Computed values

[HSE06] MoO2 [Pa-3], +1.2% shear, axes [001] and [110]: maximum local spin moment = 1.983 Bohr magnetons
[HSE06] W2MoVTe8 [P3m1]: maximum local spin moment = 1.432 Bohr magnetons
[HISS] NiGeF4 [C2/c], P = 3 GPa: maximum local spin moment = 1.808 Bohr magnetons
[PBEsol] Fe2Co3 [P3m1]: maximum local spin moment = 2.454 Bohr magnetons
[MS0] CaNi4O8 [R-3m]: maximum local spin moment = 1.656 Bohr magnetons
[r²SCAN-L] CdCrF6 [R-3]: maximum local spin moment = 1.845 Bohr magnetons
[TASK] LaCrO3 [Imma]: maximum local spin moment = 2.956 Bohr magnetons; vs experimental value: LaCrO3 (Pnma): ordered moment = 2.45 μB (for Cr, 4.2 K)
[HSEsol] infinite-layer nickelate GdNiO2, P = 8 GPa: maximum local spin moment = 6.977 Bohr magnetons
[HSE06] PdCrSe4 [P2/m], ↑↓↑↓ spin stacking of (001) planes: maximum local spin moment = 3.062 Bohr magnetons
[r2SCAN] NiAg2Mn2O6 [R3], P = 4 GPa: maximum local spin moment = 2.830 Bohr magnetons
[LDA] FeB [Pnma], spins up-down-up-down: maximum local spin moment = 0.727 Bohr magnetons, energy relative to the FM-initialized state = 50.17 meV per Fe atom; vs experimental value: FeB (Pnma): ordered moment = 1.1 μB (for Fe, 4 K, magnetisation)
[HISS] CdCrRh4Ga2 [P4/mmm]: maximum local spin moment = 3.256 Bohr magnetons